Calculated properties

r²SCAN+rVV10 predicts that tetragonal FeRh$_2$Zn [P4/mmm, #123] has a net magnetic moment μ of 1.15 Bohr magnetons per atom.
GGA-PBEsol gives rhombohedral Co$_2$RuSi$_2$ [R3m, #160] a net magnetic moment μ of 0.22 Bohr magnetons per atom.
SCAN0 predicts that cubic BaSrLaFeO$_6$ [F$\bar{4}$3m, #216] (remark: not the ground state) has a net magnetic moment μ of 0.30 Bohr magnetons per atom.
GGA-PBEsol gives tetragonal Ti$_2$Co [I4/mmm, #139] (+1.2% axial strain in the [110] direction) (remark: doubtful) a net magnetic moment μ of 0.07 Bohr magnetons per atom.
GGA-PBEsol gives Co3PO7 [R3m] (remark: not the ground state) a net magnetic moment μ of 0.16 Bohr magnetons per atom.
MS-B86bl predicts that tetragonal MnNi$_2$As [P4/mmm, #123] (ε$_{biax}$ = -2.4% in the (001) plane) has a net magnetic moment μ of 0.03 Bohr magnetons per atom.
r²SCAN+rVV10 predicts that monoclinic Ca$_2$MnSbO$_6$ [C2/m, #12] ([001], [010] shear strain component = +1.2%) (remark: not the ground state) has a net magnetic moment μ of 0.40 Bohr magnetons per atom.
GGA-PBEsol predicts that hexagonal IrNi$_5$ [P$\bar{6}$2m, #189] has a net magnetic moment μ of 0.63 Bohr magnetons per atom.
mTASK predicts that tetragonal CoAg$_2$Cu$_2$ [I4/mmm, #139] ((001) biaxial strain, ε$_∥$ = +2%, ε$_⊥$ = 0) has a net magnetic moment μ of 0.39 Bohr magnetons per atom.
rev-vdW-DF2 predicts that trigonal VNbS$_2$Se$_2$ [P$\bar{3}$m1, #164] has a net magnetic moment μ of 0.09 Bohr magnetons per atom.
LDA predicts that tetragonal HfCrAl$_6$ [P4/mmm, #123] (all spins aligned parallel) has a net magnetic moment μ of 0.18 Bohr magnetons per atom.
When unstrained CoPt (P4/mmm) is measured, the net moment is 1.2 μB/atom. HSE06 predicts that L10 CoPt [P4/mmm] (-2.25% biaxial strain in the (001) plane, other dimensions held) has a net magnetic moment μ of 1.21 Bohr magnetons per atom.
HISS predicts that rhombohedral H$_4$MnSb$_3$NS$_6$ [R3, #146] (with the lattice vectors of H$_4$MnAs$_3$NS$_6$) has a net magnetic moment μ of 0.33 Bohr magnetons per atom.
vdW-DF-cx predicts that tetragonal V$_2$ZrCo$_3$ [P4/mmm, #123] has a net magnetic moment μ of 0.24 Bohr magnetons per atom.
rVV10 gives VWS3Se [No. 156] (at 2 GPa) a net magnetic moment μ of 0.14 Bohr magnetons per atom.
r²SCAN+rVV10 predicts that trigonal Zr$_2$VS$_4$Se$_2$ [P3m1, #156] (6 GPa) has a net magnetic moment μ of 0.10 Bohr magnetons per atom.
rVV10 gives VMo3S7Se [P3m1] a net magnetic moment μ of 0.07 Bohr magnetons per atom.
HSE12 predicts that MnIrZn4 [Immm] (remark: not the ground state) has a net magnetic moment μ of 0.73 Bohr magnetons per atom.
LDA predicts that BaFeRhO6 [P312] (at 4.5 GPa) has a net magnetic moment μ of 0.12 Bohr magnetons per atom.
r²SCAN gives Ca3FeN3 [Cmcm] a net magnetic moment μ of 0.43 Bohr magnetons per atom.
LDA predicts that CsCl-type cobalt monosilicide has a net magnetic moment μ of 0.09 Bohr magnetons per atom.
LDA gives tetragonal Pt$_2$VNiGe$_2$ [P$\bar{4}$m2, #115] a net magnetic moment μ of 0.21 Bohr magnetons per atom.
optPBE-vdW predicts that monoclinic Rh$_4$Ni$_3$ [Cm, #8] has a net magnetic moment μ of 0.35 Bohr magnetons per atom.
EV93 gives rhombohedral RbFeF$_6$ [R$\bar{3}$m, #166] (++− spin pattern) a net magnetic moment μ of 0.12 Bohr magnetons per atom.